DFT results

[SCAN] Cd₂GeS₄ in I-4, at the lattice parameters of Cd₂GeSe₄: calculated smallest direct gap = 1.823 eV
[PET-OMAD-S (machine-learned potential)] VW7 in P4/mmm: formation energy = -0.04 eV/atom
[r2SCAN] MgSn2Bi2 in Cmc21 (remark: doubtful: it relaxed to a cell whose proportions differ from the given one's by over 8%): volume = 30.4 Å³/atom
[LDA] HgMg3Te4 in Amm2, +1% uniaxial strain along [001]: volume = 33.4 Å³/atom
[r2SCAN] SnTiBa₂O₆ in C2/m, at the lattice parameters of Ba₂PbSnO₆ (remark: doubtful: two programs disagree under PBEsol): lowest optical phonon at the zone centre (negative if imaginary) = 12.75 cm⁻¹
[r²SCAN-L] In2GaAs2Sb in P1: calculated band gap = 0.00 eV
[PBEsol] FeB₂ in Pnma: volume = 7.0 Å³/atom; vs experimental value: FeB2 (P6/mmm): volume 8.12 Å³/atom (diffraction)
[PBEsol] VS in Pnma: lattice constant a = 5.770 Å, lattice constant b = 3.150 Å, lattice constant c = 5.717 Å, density = 5.306 g/cm³, mean distance to the nearest neighbour = 2.304 Å, shortest distance from S to its first shell of neighbours = 2.304 Å; vs experimental value: a = 5.854, b = 3.31, c = 5.825 Å (diffraction, on the paper's own axes); VS (hexagonal, P63/mmc): density 4.89 g/cm³ (theoretical density)
[HSEsol+SOC] Ag2HgSiSTe3 in Cm: calculated smallest direct gap = 1.002 eV
[r²SCAN+D3(BJ)] NaRbTeCl₆ in P312, ε_[1-100] = -1.2%, uniaxial: mean electronic relative permittivity = 2.846, long-wavelength refractive index (mean over directions) = 1.687
[PET-OMat-S (machine-learned potential)] NiPtMo₂ in P4/mmm: elastic constant C44 = 156.8 GPa, Poisson's ratio (Hill average) = 0.304
[HSE06] Zn₂SiO₄-III in Pnma, biaxially strained by +1% in the (010) plane: calculated smallest direct gap = 4.696 eV; vs experimental value: unstrained Zn2SiO4 (willemite, R-3): band gap 5.4 eV
[PBEsol] GaZr₄Hf in P4/mmm (remark: doubtful): Drude plasma energy (along c) = 3.047 eV
[B1WC] LaK₂RbBr₆ in R3: calculated band gap = 5.96 eV
[PBEsol] In₃Ca in Pm-3m: elastic constant C44 = 28.53 GPa, Drude plasma energy (mean over directions) = 7.230 eV, resistivity times mean free path, ρλ (mean over directions) = 10.12 10⁻¹⁶ Ω m², Poisson's ratio (Hill average) = 0.258, longitudinal speed of sound in a polycrystal = 3.459 km/s, transverse speed of sound in a polycrystal = 1.975 km/s
[PBEsol] BiLaLi₂Se₃S in Pm: volume = 23.5 Å³/atom
[HSE06] Cu₂AlTi in P4/nmm, at the lattice parameters of TiNiCu₂: calculated band gap = 0.00 eV
[r2SCAN] Ni₂TaMg in Fm-3m: volume = 13.8 Å³/atom
[PBEsol] Cu₂GeSeTe₂ in Cmc2₁: density of states within about 0.4 eV of the Fermi level = 0.309 states/eV per atom, shear modulus (Hill average) = 22.61 GPa, Young's modulus (Hill average) = 60.37 GPa, Poisson's ratio (Hill average) = 0.335, longitudinal speed of sound in a polycrystal = 3.885 km/s, transverse speed of sound in a polycrystal = 1.935 km/s
[r2SCAN] full-Heusler GaCo₂Fe, biaxially strained by +1.6% in the (001) plane: net magnetic moment = 1.30 μB/atom; vs experimental value: unstrained GaCo2Fe (Fm-3m): saturation moment per atom 1.292 μB
[LDA] Si4CGe3 in Amm2, at 12 GPa: calculated band gap = 0.00 eV
[LDA] rutile SnO₂, biaxially strained by -3.6% in the (100) plane: volume = 11.4 Å³/atom; vs experimental value: unstrained SnO2 (P42/mnm): volume 11.97 Å³/atom (diffraction)
[RS-DDH] NaCsS in R-3m: calculated smallest direct gap = 3.888 eV
[BLYP] Rb2CsRhF6 in Fm-3m: calculated smallest direct gap = 2.388 eV
[r2SCAN] Zn₆CdS₇ in R3m, shear strain of +1.8% between the [11-20] and [0001] directions: energy relative to the unstrained cell = 0.544 meV/atom, shear stress = 0.477 GPa
[MACE-MPA-0 (machine-learned potential)] NiMoAlTi in Cmm2: highest zone-centre vibration of the computed cell = 277.8 cm⁻¹
[r2SCAN] SnSi₃ in P-4m2, at 1 gigapascals: lattice constant a = 4.017 Å, lattice constant c = 5.727 Å, density = 3.648 g/cm³, mean distance to the nearest neighbour = 2.428 Å, shortest distance from Sn to its first shell of neighbours = 2.552 Å, longest distance from Sn to its first shell of neighbours = 2.552 Å
[PBEsol] NiAs-type VP, initial structure: NiAs type: density of states within about 0.2 eV of the Fermi level = 0.604 states/eV per atom, Drude plasma energy (in the basal plane) = 2.933 eV, resistivity times mean free path, ρλ (mean over directions) = 14.52 10⁻¹⁶ Ω m², resistivity times mean free path, ρλ (in the basal plane) = 15.59 10⁻¹⁶ Ω m², resistivity times mean free path, ρλ (along c) = 12.77 10⁻¹⁶ Ω m²
[PBEsol] Bi₂Ba₂O₂Te₃ in C2/m: highest zone-centre vibration of the computed cell = 481.3 cm⁻¹
[WC] PbHgCu₂S₄ in I-42m: density of states within about 0.2 eV of the Fermi level = 0.290 states/eV per atom
[SevenNet-0+D3(BJ) (machine-learned potential)] AgAlP2Se5S in P1: formation energy = -0.35 eV/atom
[PET-OMat-S (machine-learned potential)] SnSi₂Ge₃ in P3m1, biaxially strained by -1.5% in the (0001) plane: energy relative to the unstrained cell = 4.761 meV/atom, mean in-plane stress, positive in tension = -2.082 GPa